DFT results

With r2SCAN0, we obtain for rock-salt CaS a computed direct gap Eg^dir of 5.32 eV. In experiments on it, the smallest direct gap is 5.3 eV.
With r2SCAN0, we obtain for AuCu3-type TmIn3 a formation energy of -0.52 eV atom⁻¹.
With r2SCAN meta-GGA, we obtain for α-Zn2SiO4 a formation energy of -2.26 eV atom⁻¹. When it is measured, the formation enthalpy is -1636.5 kJ/mol (willemite, 298 K).
Calculations on cubic CsPbCl3 with RPBE yield an incompressibility of 18 GPa. As measured, it has a bulk modulus of 20.5 GPa (cubic perovskite, single crystal, 323 K, adiabatic, Hill average from single-crystal elastic constants, ultrasonic pulse).
Calculations on chalcopyrite CuInS2 (space group I-42d, #122) (geometry optimized with r2SCAN) with B3LYP yield a computed direct gap Eg^dir of 1.45 eV. Measurements on CuInS2 (I-42d) find a band gap of 1.5 eV (chalcopyrite).
Calculations on h-HoMnO3 with B3LYP (remark: 4f levels left out) yield a computed energy band gap of 2.90 eV. When HoMnO3 (P63cm) is measured, the optical gap is 1.35 eV (powder, absorption edge).
With rVV10, we obtain for BaZnF4 (space group Cmc21, #36) an incompressibility of 60 GPa.
With r2SCAN+D4, we obtain for A15 Nb3Ge (space group Pm-3n, #223) a volume of 16.9 Å3/atom. In experiments on it, the volume is 17.25 Å³/atom (diffraction).